## Sc4AsTe3 (space group P6_3/mmc, no. 194)
r2SCAN+rVV10 results
calculated density: 5.53 g/cm³
ΔE vs. competing phases: 3 meV/atom
crystal binding energy relative to isolated atoms: 4.89 eV/atom
DOS(EF): 0.55 per eV per atom

## Bi4As2Se3 (space group P-3m1, no. 164), H(i)
a hydrogen-like model (on r2SCAN+rVV10's band mass) results
remark: a hydrogen-like estimate
donor level below the CBM (HSE06): 0.00 eV
ionisation energy of the defect's deepest level with respect to the nearer band edge (HSE06): 0.00 eV

## SrNi4Sn2 (space group I4/mcm, no. 140)
LDA results
calculated density: 8.27 g/cm³
ΔE vs. competing phases: -17 meV/atom
DOS(EF): 0.64 per eV per atom

## Ge2Te3 (space group C2/c, no. 15)
r2SCAN+rVV10 results
calculated density: 5.31 g/cm³
ΔE vs. competing phases: 18 meV/atom
crystal binding energy relative to isolated atoms: 3.15 eV/atom

## Mn3Ni9Ga3Al (space group Pm-3m, no. 221)
r²SCAN results
total magnetic moment per atom: 1.0 μB/atom

## MgAg8Cd3In4 (space group Pm-3m, no. 221)
r²SCAN results
total magnetic moment per atom: 0.0 μB/atom

## beta-AgVO3 (space group Cm, no. 8), (010) surface
r²SCAN results
γ_surf: 0.7 J/m^2

## LaCo3Ga2 (space group P6/mmm), (10-10) surface
r²SCAN results
γ_surf: 1.5 J/m^2

## half-Heusler HfNiPb, (110) surface, without spin polarization
r²SCAN results
γ_surf: 1.8 J/m^2

## La4As3S (space group Cmmm, no. 65)
r2SCAN+rVV10 results
remark: 100% if the elements aren't told apart
proportion of the equilibrium particle surface occupied by the dominant facet type: 67 %

## La2Pb3 (space group P-1, no. 2)
r²SCAN results
calculated density: 9.36 g/cm³
ΔE vs. competing phases: 2 meV/atom
crystal binding energy relative to isolated atoms: 3.98 eV/atom
DOS(EF): 0.51 per eV per atom

## Mg3Nb6O11 (space group P-3m1, no. 164)
r²SCAN results
cell volume per atom: 12 A^3/atom
experimental value: volume 11.80 Å³/atom (diffraction)

## Ca4Zr3V8WO32 (space group Cm, no. 8)
r²SCAN results
maximum local moment m_max: 0.71 μ_B
magnetization: 0.00 T
magnetic energy difference ΔE = E_other − EFM (lowest-energy other order): -3 meV per magnetic atom

## Os5Pt (space group C2/m, no. 12)
r²SCAN results
modulus of rigidity: 245 GPa
modulus of elasticity in tension: 608 GPa

## Fe3Co4Ga (space group P4/mmm)
r²SCAN results
calculated density: 8.56 g/cm³
ΔE vs. competing phases: 0 meV/atom
crystal binding energy relative to isolated atoms: 4.71 eV/atom
DOS(EF): 0.17 per eV per atom

## Ti8Sn4ON3 (space group P-3m1, no. 164)
r²SCAN results
cell volume per atom: 14 A^3/atom